We ran DFT-PBEsol on orthorhombic YPt4Ge (yttrium platinum germanide) in No. 51 and found that its DOS near EF (about ±0.4 eV) is 0.353 states/eV per atom, its Hill-averaged shear modulus GH is 57.10 GPa, its isotropic Young's modulus in the Voigt–Reuss–Hill (VRH) scheme is 155.4 GPa, its Poisson's ratio (Voigt–Reuss–Hill average) is 0.361, its aggregate compressional wave velocity VP is 4.133 km s⁻¹ and its speed of sound (shear waves, polycrystal) is 1.930 km s⁻¹. We ran HSE06+D3 on a 2D sheet of rhombohedral HfZrSnS6 (hafnium zirconium tin sulfide) in No. 146 (1-layer) and found that its cleaving energy is 0.2 J m⁻². When a (0001) film of Gd2O3 (about 12 Å thick) is calculated with HSEsol, the net spin moment is 2.8 μB/atom. We ran DFT-PBEsol on monoclinic Ba-Ir-Cu compound BaIrCu (100) in No. 12 (film 5.3 angstroms in thickness) and found that its DOS near EF (about ±0.2 eV) is 0.376 states/eV per atom. When hexagonal Ag-Zn-In compound Ag3Zn3In (0001) in No. 176 (film 7.0 angstroms in thickness) is calculated with HSE12s (remark: doubtful: it includes the strain energy of another functional's geometry), the surface energy σ is 0.7 J m⁻². We ran DFT-r2SCAN on the point defect Ca_Ba (next to 3 Ba, 12 Mg and 1 Sr) in trigonal Ba-Sr-Mg compound Ba3SrMg8 in No. 156 (1 of 9 replaced) and found that its lattice constant a is 6.575 angstrom, its c is 10.52 angstrom, its mean dopant-site bond length (CN = 16) is 3.827 angstrom and its volume change per atom is -1.450 %. We ran vdW-DF2 on monoclinic Sn3Se4 (tin selenide) in No. 12 and found that its DOS near EF (about ±0.2 eV) is 0.413 states/eV per atom. We ran SCAN+rVV10 on orthorhombic Ti2Hf4Si3Ge in No. 38 and found that its volume per atom is 17 Å³ per atom. We ran LDA (VWN) on cubic Sc-Cu-Al compound ScCu2Al (110) in No. 225 (film 4.3 angstroms in thickness) and found that its DOS near EF (about ±0.2 eV) is 0.527 states/eV per atom. We ran r2SCAN+D3(BJ)-ATM on monoclinic SnTaO3 (tin tantalum oxide) in No. 5 and found that its volume per atom is 17 Å³ per atom. Measurements on SnTaO3 (Pm-3m) find a volume of 11.68 Å³/atom (diffraction). We ran DFT-HSE06 on a (110)-oriented surface of tetragonal cerium disilicide (CeSi2) in No. 141 (film 10.0 angstroms in thickness) (remark: doubtful: it includes the strain energy of another functional's geometry) and found that its surface energy σ is 0.9 J m⁻². When Te substituting for P in In4N2PAs in P3m1 (1 in 4) is calculated with r2SCAN+SOC (remark: doubtful: it includes the strain energy of another functional's geometry), the substitution energy E_sub is 0.7 eV.